How well do first-principles methods describe SrSi2 (P4332)?

Mean speed of sound: calculated: r2SCAN 3.56 km/s | experiment: 3.62 km/s (polycrystal, average speed of the Debye model)
Density: calculated: r2SCAN 3.41 g/cm³; PBEsol 3.49 g/cm³; r2SCAN+rVV10 3.44 g/cm³; PBE 3.38 g/cm³ | experiment: 3.35 g/cm³ (cubic); 3.45 g/cm³ (cubic, about 1.5 wt% Ca impurity, X-ray density); 3.401 g/cm³ (X-ray)
Volume: calculated: PET-MAD-S 1.6+D3(BJ) (machine-learned potential) 22.83 Å³/atom; rVV10 23.81 Å³/atom; PBEsol 22.75 Å³/atom; r2SCAN+rVV10 23.1 Å³/atom; PBE 23.53 Å³/atom; PET-OMAD-S (machine-learned potential) 22.78 Å³/atom; r2SCAN+D4 23.07 Å³/atom; PET-OMat-S (machine-learned potential) 23.53 Å³/atom; LDA 22.13 Å³/atom; r2SCAN 23.31 Å³/atom; PET-MAD-S 1.6 (machine-learned potential) 23.25 Å³/atom; WC 23.07 Å³/atom; PET-OMAD-S+D3(BJ) (machine-learned potential) 21.85 Å³/atom | experiment: 23.04 Å³/atom (diffraction); 23.26 Å³/atom (diffraction)
Direct gap: calculated: TASK 0.20 eV; HSE06 0.05 eV | experiment: 0.04 eV (smallest direct gap, polycrystal, interband onset in infrared optical conductivity)
Bulk modulus: calculated: PET-OMAD-S (machine-learned potential) 58.16 GPa; PBE 58.56 GPa; PET-OMat-S (machine-learned potential) 58.48 GPa; r2SCAN 63.3 GPa; PBEsol 63.17 GPa; PET-MAD-S 1.6 (machine-learned potential) 60.63 GPa; r2SCAN+rVV10 65 GPa | experiment: 50.3 GPa (SrSi2 type)
Band gap: calculated: PBE+D3 0.00 eV; PBEsol 0.00 eV; LDA 0.00 eV; revPBE 0.00 eV; r2SCAN+D4 0.00 eV; revTPSS 0.00 eV; WC 0.00 eV; HSE06 0.00 eV; BLYP+D3(BJ) 0.00 eV; rVV10 0.00 eV; r2SCAN 0.00 eV; r2SCAN+rVV10 0.00 eV; PBE+D3(BJ) 0.00 eV; PBE 0.00 eV | experiment: 0.04 eV (polycrystal, electrical transport); 0.04 eV (infrared optical conductivity)
Debye temperature: calculated: PET-OMat-S (machine-learned potential) 344.6 K; PET-MAD-S 1.6 (machine-learned potential) 318.1 K; PBEsol 354.4 K; PBE 349.9 K; PET-OMAD-S (machine-learned potential) 347.8 K; r2SCAN 372.8 K | experiment: 380 K (polycrystal, from elastic constants, quoted from Hashimoto et al.)
Lattice constant a: calculated: PBEsol 6.489 Å; PBE 6.561 Å; r2SCAN 6.54 Å | experiment: 6.54 Å (SrSi2 type); 6.534 Å (polycrystal, powder X-ray diffraction); 6.515 Å (cubic, about 1.5 wt% Ca impurity, X-ray powder diffraction); 6.535 Å (SrSi2 type, cubic)